Computed values

formula	symmetry	system	method	remark	result	experiment
2H-tungsten diselenide	-	+1% biaxial strain in the (0001) plane	PBE+D3(BJ)	-	volume 20.2 Å³/atom	unstrained WSe2 (P63/mmc): volume 20.26 Å³/atom (diffraction)
WMoO6	C2/m	-	MACE-MPA-0 (machine-learned potential)	doubtful	bulk modulus 198 GPa	-